DFT results

At the r2SCAN level, Co2HfGe2 (I4/mmm, #139) shows an a of 3.776 angstrom, a length of lattice vector c of 9.935 angstrom, a D_calc of 10.35 g/cm³, an average distance from each atom to its closest neighbor of 2.410 angstrom and an average bond length from Hf to its 16 closest atoms of 3.024 angstrom.
At the r2SCAN level, orthorhombic lead chloride (at 2 gigapascals) shows an a of 7.479 angstrom, a unit cell dimension b of 4.489 angstrom, a length of lattice vector c of 8.968 angstrom, a D_calc of 6.135 g/cm³, an average distance from each atom to its closest neighbor of 2.875 angstrom and a minimum distance from Pb to its nearest neighbors of 2.874 angstrom. As measured, PbCl2 (Pnma) has a = 7.605 Å (compiled crystal data, on the paper's own axes). As measured, PbCl2 (cotunnite, Pnma) at ambient pressure has a density of 5.8 g/cm³ (298 K).
According to r2SCAN, NaO3 (P21) (-1% uniaxial strain along [001]) has an a of 4.358 angstrom, a unit cell dimension b of 4.118 angstrom, a length of lattice vector c of 6.075 angstrom, a D_calc of 2.271 g/cm³, an average distance from each atom to its closest neighbor of 1.598 angstrom and a minimum distance from O to its nearest neighbors of 1.340 angstrom.
At the HSE06 level, ordered Si0.5Ge0.1Sn0.4 (I-4m2, #119) (at 4 gigapascals) shows an a of 4.113 angstrom, a length of lattice vector c of 29.09 angstrom, a D_calc of 4.643 g/cm³, an average distance from each atom to its closest neighbor of 2.508 angstrom, a minimum distance from Si to its nearest neighbors of 2.428 angstrom and a largest Si–ligand distance in the first coordination shell of 2.545 angstrom.
According to r2SCAN, ordered Hf0.5Zr0.5V5 (C2/m, #12) has an a of 8.991 angstrom, a unit cell dimension b of 6.166 angstrom, a length of lattice vector c of 6.790 angstrom, a D_calc of 7.287 g/cm³, an average distance from each atom to its closest neighbor of 2.518 angstrom and a lattice angle β of the conventional cell of 109.4 degrees.
At the r2SCAN level, ordered Sn0.25Ge0.25Si0.5O2 (Immm, #71) shows an a of 5.725 angstrom, a unit cell dimension b of 6.131 angstrom, a length of lattice vector c of 6.296 angstrom, a D_calc of 5.644 g/cm³ and an average distance from each atom to its closest neighbor of 1.820 angstrom.
According to r2SCAN, TaCoNi2 (Fmmm, #69) has an a of 5.041 angstrom, a unit cell dimension b of 5.043 angstrom, a length of lattice vector c of 7.492 angstrom, a D_calc of 12.46 g/cm³, an average distance from each atom to its closest neighbor of 2.520 angstrom and an average bond length from Co to its 12 closest atoms of 2.564 angstrom.
At the r2SCAN+D3(BJ) level, ordered PtSe1.5Te0.5 (P3m1, #156) (uniaxially strained by -1% along [1-100]) shows an a of 3.794 angstrom, a length of lattice vector c of 10.38 angstrom, a D_calc of 9.629 g/cm³, an average distance from each atom to its closest neighbor of 2.550 angstrom, a minimum distance from Se to its nearest neighbors of 2.525 angstrom and a largest Se–ligand distance in the first coordination shell of 2.559 angstrom.
According to PBEsol, Ba2Mn4PbGe3 (Amm2, #38) has an a of 5.870 angstrom, a unit cell dimension b of 5.857 angstrom, a D_calc of 7.197 g/cm³ and an average distance from each atom to its closest neighbor of 2.622 angstrom.
At the HSE06 level, ordered MgSb1.5As0.5 (C2, #5) shows an a of 9.520 angstrom, a unit cell dimension b of 8.680 angstrom, a length of lattice vector c of 4.900 angstrom, a D_calc of 4.642 g/cm³, an average distance from each atom to its closest neighbor of 2.688 angstrom and a lattice angle β of the conventional cell of 120.3 degrees.
According to r2SCAN, In3NPAs (P3m1, #156) has an a of 4.005 angstrom, a length of lattice vector c of 9.939 angstrom, a D_calc of 5.586 g/cm³, an average distance from each atom to its closest neighbor of 2.377 angstrom, a minimum distance from As to its nearest neighbors of 2.564 angstrom and a largest As–ligand distance in the first coordination shell of 2.618 angstrom.
At the r2SCAN level, In5N2PAs2 (R3m, #160) shows an a of 3.960 angstrom, a length of lattice vector c of 49.35 angstrom, a D_calc of 5.819 g/cm³, an average distance from each atom to its closest neighbor of 2.366 angstrom, a minimum distance from As to its nearest neighbors of 2.549 angstrom and a largest As–ligand distance in the first coordination shell of 2.657 angstrom.
At the HSE06 level, Zn4AsPN6 (Cm, #8) shows an a of 5.524 angstrom, a unit cell dimension b of 9.484 angstrom, a length of lattice vector c of 5.036 angstrom, a D_calc of 5.683 g/cm³, an average distance from each atom to its closest neighbor of 1.794 angstrom and a lattice angle β of the conventional cell of 90.28 degrees.
At the HSE06 level, KBrF2 (R-3m, #166) shows an a of 4.317 angstrom, a length of lattice vector c of 18.27 angstrom, a D_calc of 2.653 g/cm³ and an average distance from each atom to its closest neighbor of 2.153 angstrom.
According to r2SCAN+rVV10, Sn2TiS3Se3 (P3m1, #156) (at 0.5 gigapascals) has an a of 3.660 angstrom, a length of lattice vector c of 17.89 angstrom, a D_calc of 4.948 g/cm³, an average distance from each atom to its closest neighbor of 2.570 angstrom, a minimum distance from Sn to its nearest neighbors of 2.573 angstrom and a largest Sn–ligand distance in the first coordination shell of 2.664 angstrom.
At the r2SCAN level, Cu2HgSiSe4 (I-42m, #121) shows an a of 5.754 angstrom, a length of lattice vector c of 10.88 angstrom, a D_calc of 6.192 g/cm³, an average distance from each atom to its closest neighbor of 2.381 angstrom and an average bond length from Cu to its 4 closest atoms of 2.413 angstrom. Experiment gives Cu2HgSiSe4 (wurtz-stannite, Pmn21) a density of 6.248 g/cm³ (300 K, X-ray).
At the HSE06 level, barium disulfide (BaS2) (Immm, #71) shows an a of 5.388 angstrom, a unit cell dimension b of 5.615 angstrom, a length of lattice vector c of 6.045 angstrom, a D_calc of 3.658 g/cm³ and an average distance from each atom to its closest neighbor of 2.460 angstrom. Experiment gives BaS2 (YbS2 type, C2/c) a density of 3.84 g/cm³ (single crystal, X-ray density, X-ray diffraction).
According to r2SCAN, BaCaZnBi2 (Cmc2_1, #36) has an a of 4.770 angstrom, a unit cell dimension b of 18.61 angstrom, a length of lattice vector c of 7.521 angstrom, a D_calc of 6.575 g/cm³, an average distance from each atom to its closest neighbor of 3.063 angstrom and a minimum distance from Ca to its nearest neighbors of 3.223 angstrom.
According to HSE06, tetragonal strontium carbide has an a of 4.111 angstrom, a length of lattice vector c of 6.795 angstrom, a D_calc of 3.229 g/cm³, an average distance from each atom to its closest neighbor of 1.758 angstrom, a minimum distance from C to its nearest neighbors of 1.252 angstrom and a largest C–ligand distance in the first coordination shell of 1.252 angstrom. When it is measured, a = 4.11, c = 6.68 Å (tetragonal) and the density is 3.2 g/cm³ (tetragonal).
At the r2SCAN level, Al3As2Sb (Pmn2_1, #31) shows an a of 4.133 angstrom, a unit cell dimension b of 12.44 angstrom, a length of lattice vector c of 5.818 angstrom, a D_calc of 3.914 g/cm³ and an average distance from each atom to its closest neighbor of 2.490 angstrom.
According to r2SCAN, wurtzite InN (P63mc) has an a of 3.551 angstrom, a length of lattice vector c of 5.728 angstrom, a D_calc of 6.839 g/cm³, an average distance from each atom to its closest neighbor of 2.164 angstrom and an average bond length from In to its 4 closest atoms of 2.166 angstrom. When InN (P63mc) is measured, a = 3.54, c = 5.704 Å (hexagonal) and the density is 6.89 g/cm³ (298 K, Archimedean displacement).
According to r2SCAN, ordered Cd0.125Zn0.875S0.875Se0.125 (P3m1, #156) has an a of 3.859 angstrom, a length of lattice vector c of 25.52 angstrom, a D_calc of 4.405 g/cm³ and an average distance from each atom to its closest neighbor of 2.354 angstrom.
According to r2SCAN, strontium metavanadate (SrV2O6) (C2/m, #12) (at 2 gigapascals) has an a of 9.162 angstrom, a unit cell dimension b of 3.621 angstrom, a length of lattice vector c of 7.322 angstrom, a D_calc of 4.144 g/cm³, an average distance from each atom to its closest neighbor of 1.800 angstrom and a minimum distance from O to its nearest neighbors of 1.662 angstrom.
At the r2SCAN level, ordered Sr0.5Ca0.5S0.5Se0.5 (R3m, #160) shows an a of 4.231 angstrom, a length of lattice vector c of 20.77 angstrom, a D_calc of 3.693 g/cm³ and an average distance from each atom to its closest neighbor of 2.952 angstrom.